Calculated properties

| formula | symmetry | theory | bulk modulus B$_{0}$ [GPa] | lab value |
|---|---|---|---|---|
| Lu$_{2}$Sc$_{2}$Hf$_{3}$O$_{12}$ | P$\bar{1}$ | r2SCAN | 182 | - |
| BeSeO$_{4}$ | P3$_{1}$21 | r2SCAN+rVV10 | 57 | - |
| Ti$_{2}$Nb$_{2}$W$_{2}$Zn | I4/mmm | r2SCAN | 173 | - |
| Zn$_{12}$GaAl$_{3}$Sb$_{8}$Te$_{10}$ | P1 | r2SCAN | 48 | - |
| InWN$_{2}$ | P$\bar{6}$m2 | PBEsol | 199 | - |
| TiBeSi | P$\bar{6}$m2 | r2SCAN | 141 | - |
| Ni3N | P6322 | r2SCAN | 222 | - |
| hexagonal Li$_{2}$O$_{2}$ | - | r2SCAN | 81 | bulk modulus = 94.77 GPa (powder, synchrotron XRD in a diamond anvil cell to 57 GPa) |
| NaCu$_{3}$Ti$_{2}$O$_{6}$ | C2/m | r2SCAN+U | 128 | - |
| ReOs3Si4 | R3 | r2SCAN | 235 | - |
| alpha-Al2S3 | P61 | r2SCAN | 36 | - |
| RbSi$_{3}$As$_{3}$ | Pmn2$_{1}$ | r2SCAN+rVV10 | 30 | - |